Computed values

With PET-OMat-S (machine-learned potential), we obtain for Zr2NbMn2 (Immm) a volume of 17.6 Å³ per atom. Calculations on PbAg₂SnS₄ (I222) (cell parameters taken from CaAg₂SnS₄) with HSE yield a mean distance to the nearest neighbour of 2.478 Å and a mean distance from the Pb site to its 4 nearest neighbours of 2.943 Å. Calculations on ordered In₀.₆Ga₀.₄P₀.₄As₀.₆ (Imm2) (biaxially strained by -3.6% in the (010) plane) with HSE yield a lattice constant a of 3.973 Å, a lattice constant b of 4.248 Å, a lattice constant c of 28.31 Å, a density of 5.355 g/cm³, a mean distance to the nearest neighbour of 2.465 Å and a shortest distance from P to its first shell of neighbours of 2.364 Å. With GW (G0W0 from r2SCAN), we obtain for ordered ZnSe₀.₈Te₀.₂ (R3m) a calculated band gap of 1.74 eV. With GGA-PBEsol, we obtain for Li₂HgGeS₃Se (Cm) a volume of 21.9 Å³ per atom. Calculations on C40 chromium disilicide (biaxially strained by -0.75% in the (0001) plane) with HSE yield a volume of 11.3 Å³ per atom. When unstrained CrSi2 (P6422) is measured, the volume is 12.02 Å³/atom (diffraction). With AM05, we obtain for Cu₆GaSb (Pmm2) ([001], [100] shear strain component = +4.5%) a density of states within about 0.2 eV of the Fermi level of 0.266 states/eV per atom, an energy relative to the unstrained cell of 4.544 meV/atom and a shear stress of 2.550 GPa. Calculations on Hf₂IrRhMn₂Ga₂ (P4̄m2) with r²SCAN yield a calculated band gap of 0.00 eV. Calculations on bismuth monophosphide (Pnma) (at 0.5 gigapascals) with HSE12s yield a calculated band gap of 0.00 eV. Calculations on Rb₂N₂F (C2/m) with r²SCAN yield a volume of 21.5 Å³ per atom. With MACE-MPA-0 (machine-learned potential), we obtain for VPd₆In (P4/mmm) a shear modulus (Hill average) of 66.54 GPa, a Young's modulus (Hill average) of 174.6 GPa, an elastic constant C11 of 214.8 GPa, an elastic constant C12 of 128.3 GPa, an elastic constant C13 of 122.8 GPa and an elastic constant C33 of 217.4 GPa. With GGA-PBEsol, we obtain for MnTaMoIr (P4̄3m) a magnetic moment of 0.74 μB per atom. Calculations on La₂GeCl₂ (R3̄m) with HSE06+D3 yield a lattice constant a of 4.356 Å, a lattice constant c of 28.49 Å, a density of 4.484 g/cm³, a mean distance to the nearest neighbour of 2.972 Å, a shortest distance from La to its first shell of neighbours of 2.954 Å and a longest distance from La to its first shell of neighbours of 3.044 Å. Calculations on KTlO (C2/m) (-3.6% uniaxial strain along [010], other dimensions held) with TASK yield a calculated band gap of 2.74 eV. With r²SCAN, we obtain for Co₂PtPd₈ (C2/m) a magnetic moment of 0.64 μB per atom. Calculations on Li₃NpS₄ (Fmmm) with HISS yield a magnetic moment of 0.25 μB per atom. Calculations on NbVB₂ (P2₁/m) (P21/m configuration, 40% heteroatomic pairs) with RPA@r2SCAN yield an energy relative to the Amm2 order of 3.543 meV/atom. Calculations on niobium(IV) selenide (P6₃/mmc) with rev-vdW-DF2 yield a volume of 21.5 Å³ per atom. Measurements on NbSe2 (P-6m2) find a volume of 22.24 Å³/atom (diffraction). With DD-PBE0, we obtain for RbKSrCr₂O₈ (R3m) (biaxially strained by +1.5% in the (0001) plane) a calculated smallest direct gap of 6.305 eV. With r²SCAN, we obtain for Y₂Zr₂Se₇ (C2/m) a formation energy of -1.68 eV per atom. Calculations on Be2Ge2PSbAs2 (Pm) (P1 order with 50% unlike pairs) with GGA-PBEsol (remark: doubtful: it relaxed to a cell whose proportions differ from the given one's by over 8%) yield a volume of 20.2 Å³ per atom. With r²SCAN, we obtain for Au₇Pd₂In₂ (C2/m) a formation energy of -0.08 eV per atom. With GGA-PBEsol, we obtain for Hf₂CoAl₄ (Cm) a volume of 16.3 Å³ per atom. With HSE06+D3, we obtain for germanium(IV) selenide (P2₁/c) a calculated band gap of 2.57 eV. In the lab, GeSe2 (amorphous) shows an optical gap of 2.24 eV (298 K, approximate). With r²SCAN, we obtain for ordered Ba₀.₅Sr₀.₅AgP₀.₅Sb₀.₅ (Imm2) a density of states within about 0.4 eV of the Fermi level of 0.078 states/eV per atom. Calculations on Ba₂IrCuCd₄ (Amm2) with MS1 yield a calculated band gap of 0.00 eV. Calculations on Fe₃CoPd₂Ni₆ (P4mm) (biaxially strained by +1.5% in the (110) plane) with HSEsol yield a magnetic moment of 1.46 μB per atom. Calculations on BaZnMnO4 (Fmm2) with GGA-PBEsol (remark: doubtful: it relaxed to a cell whose proportions differ from the given one's by over 8%) yield a magnetic moment of 0.00 μB per atom. Calculations on PtCo₂Ni₉ (P4/mmm) (at 4 gigapascals) with r²SCAN yield a calculated band gap of 0.00 eV. Calculations on TaVSi₂As₂ (P4mm) (biaxially strained by +3.6% in the (110) plane) with DFT-LDA yield a density of states within about 0.2 eV of the Fermi level of 0.264 states/eV per atom, an energy relative to the unstrained cell of 45.22 meV/atom and a mean in-plane stress, positive in tension of 12.64 GPa. With HSE, we obtain for silicon ditelluride (I4/mcm) (at 1.5 gigapascals) a calculated band gap of 0.00 eV. With HSE12s, we obtain for CrMn2AlB4 (Pmmm) a lowest optical phonon at the zone centre (negative if imaginary) of 160.9 cm⁻¹.